Within r²SCAN, Ni7P4Sc3 in C2/m, monoclinic is found to have a net spin moment of 0.00 Bohr magnetons per atom. Within r²SCAN+rVV10, As3Ba2O2Sr4 in I4/mmm, tetragonal is found to have a shear modulus of 23.0 GPa, an elastic modulus of 59.3 GPa, a Poisson's ratio of 0.29, a crystal density of 4.73 g/cm³, a bulk modulus (K) of 46.5 GPa and a universal anisotropy of 0.47. CaF6V in P-1, triclinic was studied in r²SCAN+U shifted to the HSE06 gap, where its zero-frequency electronic refractive index equals 1.50, its ε_∞ equals 2.26, its RI at 589 nm equals 1.52, its birefringence in the long-wavelength limit equals 0.019, its birefringence at 589 nm equals 0.020 and its Abbe value equals 41. Within r²SCAN, CHf2 in Pnma, orthorhombic is found to have a C_abs/V of a small sphere in water (400–700 nm) of 17 μm²/μm³ and a C_abs/V of a small sphere in water (700–1350 nm) of 8.3 μm²/μm³. Cl6HW in P-1, triclinic was studied in HSE, where its theoretical bandgap equals 1.31 eV. CrHPd3 in Pm-3m, cubic was studied in r²SCAN, where its avg. Bader charge (Cr) equals 0.98 e, its avg. Bader charge (Pd) equals -0.30 e and its avg. Bader charge (H) equals -0.08 e. Fe3Ni2 in Immm, orthorhombic was studied in r²SCAN, where its net spin moment equals 2.02 Bohr magnetons per atom. When Fe0.6Ni0.4 (alloy, Fm-3m) is measured, the saturation moment per atom is 1.673 μB (5 K, SQUID magnetometry). Within r²SCAN, IrSiSr in P213, cubic is found to have an imaginary dielectric function ε_2 (interband only) at 3 eV of 13 and an imaginary dielectric function ε_2 (interband only) at 5 eV of 6.4. Within r²SCAN+U, AgBr6PuRb2 in P21/c, monoclinic is found to have a shortest Ag–Br bond length of 2.84 Å, a shortest Pu–Br bond length of 2.88 Å and a shortest Rb–Br bond length of 3.46 Å. LiSrBrCl2 in P21/m was studied in r²SCAN+rVV10, where its theoretical smallest direct gap equals 5.85 eV. Within r²SCAN shifted to the HSE06 gap, AgCaF6Zn in P42nm, tetragonal is found to have a zero-frequency electronic refractive index of 1.64, an ε_∞ of 2.68, a RI at 589 nm of 1.73, a birefringence in the long-wavelength limit of 0.066, a birefringence at 589 nm of 0.117 and an absorption threshold for vertical transitions at α = 1 μm⁻¹ of 2.49 eV. YNi4Rh in Cmmm was studied in r²SCAN, where its second-order elastic constant C44 equals 71.0 GPa, its second-order elastic constant C55 equals 82.7 GPa and its second-order elastic constant C66 equals 74.1 GPa. Within r²SCAN+U, FO4PV in P-1, triclinic is found to have a shortest P–O bond length of 1.49 Å, a shortest V–F bond length of 1.73 Å and a shortest V–O bond length of 1.84 Å. Ca2Cu2Al in C2/c was studied in r²SCAN, where its imaginary dielectric function ε_2 (interband only) at 3 eV equals 4.0 and its imaginary dielectric function ε_2 (interband only) at 5 eV equals 4.9. Within r²SCAN, Co2Zn in I4/mmm is found to have a density of electronic states at ε_F of 0.80 per eV per atom. MnCrSb2O8 in Cmmm was studied in r²SCAN+U, where its electron band mass equals 4.40 m₀. Y2In3 in Cmce was studied in r²SCAN, where its N_4d(E_F) of Y in states/(eV·Y atom) equals 1.11, its N_5s(E_F) of In in states/(eV·In atom) equals 0.037 and its N_5p(E_F) of In in states/(eV·In atom) equals 0.35. Br2CeSe2 in P-1, triclinic was studied in r²SCAN+rVV10, where its cell volume per atom equals 31.3 A^3/atom. Within r²SCAN, EuSnYb in P63/mmc, hexagonal is found to have an unscreened Drude plasma energy of 1.46 eV, a lowest unscreened intraband plasma energy over electric-field directions of 1.40 eV, a lowest volume plasmon energy E_p of 10.99 eV, a solar absorptance of an opaque sample of 53 %, a visible light transmission (VLT) through a 10 nm film of 26 % and a bandwidth of hyperbolic dispersion of 0.00 eV. Within r²SCAN, As3In3Y10 in P-62m, hexagonal is found to have a 4s-projected electron count per As site in the occupied bands of 1.6, an occupied As 4s band centre relative to E_F of -11.17 eV, a 4p-projected electron count per As site in the occupied bands of 3.9 and an occupied As 4p band centre relative to E_F of -3.23 eV. AlAu3Mn in Cmcm, orthorhombic was studied in r²SCAN, where its net spin moment equals 0.00 Bohr magnetons per atom. Mg2O8Se3 in C2/c, monoclinic was studied in r²SCAN, where its hydrostatic pressure coefficient of the energy gap equals 16.4 meV/GPa, its theoretical derivative of the band gap with respect to ln V equals -0.69 eV, its theoretical direct band gap deformation potential ∂E_g,dir/∂ln V equals -0.56 eV and its bulk modulus (K) equals 42.0 GPa. Ag2Cu2Cl5 in P21/m was studied in r²SCAN+U+rVV10, where its theoretical smallest direct gap equals 0.25 eV. IrNi5Zn4 in P4/mmm, tetragonal was studied in r²SCAN, where its ⟨V_Bader⟩(Ni) equals 11.5 Å^3, its ⟨V_Bader⟩(Ir) equals 15.5 Å^3 and its ⟨V_Bader⟩(Zn) equals 11.2 Å^3. CoScSn2 in Cmcm, orthorhombic was studied in r²SCAN, where its 5p-projected electron count per Sn site in the occupied bands equals 2.9 and its occupied Sn 5p band centre relative to E_F equals -3.79 eV. ScMgPt in Cmcm was studied in r²SCAN, where its compression modulus equals 105 GPa. Co2HfTa in Cmcm, orthorhombic was studied in r²SCAN, where its theoretical bandgap equals 0.00 eV. Within r²SCAN+rVV10, C21H16FN in P-1, triclinic is found to have an energy above the convex hull of 197 meV per atom, an E_coh per atom of 5.31 eV per atom and a crystal density of 1.37 g/cm³. Within r²SCAN, Mg4NiY in Pmma, orthorhombic is found to have a V_zz(Y) of 4.50 ×10²¹ V/m², an EFG asymmetry parameter η at the Y site of 0.15, a V_zz(Ni) of 2.75 ×10²¹ V/m², an EFG asymmetry parameter η at the Ni site of 0.81, a magnitude of the Ni quadrupole coupling constant of 10.8 MHz and a highest Ni NQR frequency of 5.94 MHz. Within r²SCAN, Sr5Mg4Zn in P4/mmm is found to have an enthalpy of formation of -0.06 eV per atom. La8CuMn7O24 in P4/mmm was studied in r²SCAN+U, where its net magnetization equals 0.64 T and its DOS spin polarization at E_F equals 100 %. Within r²SCAN+rVV10, the 237Np Mössbauer parameters of NpRbTe3Tl in P21/m, monoclinic is found to have an isomer shift (IS) at the Np site relative to NpAl2 of 14 mm/s.